Calculated properties

Na2HgO2 (space group I4/mmm), +3.6% shear strain between [100] and [001]; DFT (PBE); mean NN distance: 2.151 Å; d_min(Hg–first shell): 2.011 Å; distance from Hg to its farthest first-shell neighbor: 2.011 Å
Fe3TlSe3 (space group P63/m), opposite spins on successive (0001) layers; optB86b-vdW (remark: doubtful: it includes the strain energy of another functional's geometry); E − E_FM (reference started ferromagnetic): 128.8 meV per Fe atom
ZrMoSe5 (space group Pm), at a pressure of 2.5 GPa; DFT (PBE) (remark: doubtful: the cells may differ in a second way, such as a distortion that only some of them made, so their differences needn't come from the stated change); unit-cell parameter a: 9.149 Å; unit cell dimension b: 3.672 Å; length of lattice vector c: 10.98 Å; D_calc: 5.496 g/cm3; mean NN distance: 2.482 Å; average distance from the Zr site to its first coordination shell: 2.756 Å
BaRu2Bi2 (space group I4/mmm); DFT (PBE); mean density of states in a window of roughly ±0.2 eV centred on E_F: 0.404 states/eV per atom; Drude plasma energy ħω_p averaged over directions: 2.237 eV; in-plane Drude plasma frequency: 2.028 eV; Drude plasma frequency for light polarized along c: 2.605 eV; direction-averaged resistivity scaling figure of merit (ρ_0λ): 38.43 10⁻¹⁶ Ω m²; basal-plane ρλ: 43.74 10⁻¹⁶ Ω m²
ZnMnTe2 (space group Pmmm), (010) plane strained biaxially by +1.5%; optB88-vdW; V/N: 24 Å³ per atom
Al4TeSe2S (space group P3m1), +2.25% shear deformation between [1-100] and [11-20]; PET-MAD-S 1.6+D3(BJ) (machine-learned potential); ΔE vs. the undeformed cell: 1.217 meV atom⁻¹; stress in shear: 0.721 GPa
VAsBr (space group Cmmm), at a pressure of 3 GPa; DFT (PBEsol); mean density of states in a window of roughly ±0.4 eV centred on E_F: 0.601 states/eV per atom; maximum atom-resolved spin moment: 1.426 μB
PbPtF6 (space group R-3m); SevenNet-0 (machine-learned potential); E_f: -1.7 eV/atom
Pb3Ti2SnO9 (space group P4mm), (001) plane strained biaxially by +1.5%; hybrid DFT (HSE06); theoretical E_gap: 2.9 eV
CdCuO2 (space group R3m), +0.5% axial strain in the [0001] direction; DFT (PBE); V/N: 14 Å³ per atom
w-BN; DFT (PBE); bulk modulus K: 371 GPa [experiment: bulk modulus = 400 GPa (wurtzite, 300 K)]
Ga3Al2N5 (space group I-4m2), +1% axial strain in the [001] direction; PET-MAD-S 1.6 (machine-learned potential); V/N: 11 Å³ per atom
chalcopyrite ZnGeAs2; DFT (PBEsol); theoretical lowest direct bandgap: 0.147 eV [experiment: band gap = 1.15 eV]
MoReS3Se (space group P3m1), (0001)-plane biaxial strain: +3.6%, cell clamped out of plane; PBE+D3(BJ); mean NN distance: 2.431 Å; d_min(S–first shell): 2.381 Å; distance from S to its farthest first-shell neighbor: 2.432 Å
InGaO3 (space group Cm), +1.6% uniaxial strain along [001]; DFT (PBEsol) (remark: doubtful); directional harmonic mean hole mass ⟨1/m_h*⟩⁻¹: 1.956 m₀
CuZn2GaS4 (space group I-42m), -1% axial strain in the [001] direction; DFT (r2SCAN) (remark: without LO-TO splitting); highest Γ-point phonon frequency: 354 cm-1
rorisite (CaFCl), (100)-plane biaxial strain: +3.6%, cell clamped out of plane; PBE0@PBE; theoretical lowest direct bandgap: 7.835 eV
Y6InGaN8 (space group C2/m); PET-OMAD-S (machine-learned potential); bulk modulus K: 164 GPa
In2O3 (space group Pbca); DFT (PBEsol); electron effective mass: 0.15 m₀ [experiment: In2O3 (Ia-3): electron mass = 0.3 m_e (density-of-states)]
Ti6AgAu (space group I4/mmm); DFT (PBE) (remark: doubtful); magnetization M: 0.1 μ_B/atom
MgLaYO4 (space group I4mm); MACE-MPA-0 (machine-learned potential); V/N: 13 Å³ per atom
SiC (space group P63/mmc); GFN1-xTB (tight binding); theoretical lowest direct bandgap: 4.148 eV [experiment: SiC (cubic, F-43m): smallest direct gap = 6.0 eV (300 K)]
half-Heusler PdMnSb (space group F-43m); DFT (PBEsol); D_calc: 8.204 g/cm3; mean NN distance: 2.650 Å; unit-cell parameter a: 6.120 Å; mean distance between the palladium site and the 8 closest atoms: 2.650 Å [experiment: a = 6.246 Å (C1_b half-Heusler, 298 K)]
tetragonal BaTiO3; GW (G0W0 from PBEsol); theoretical E_gap: 3.4 eV [experiment: band gap = 3.3 eV (tetragonal)]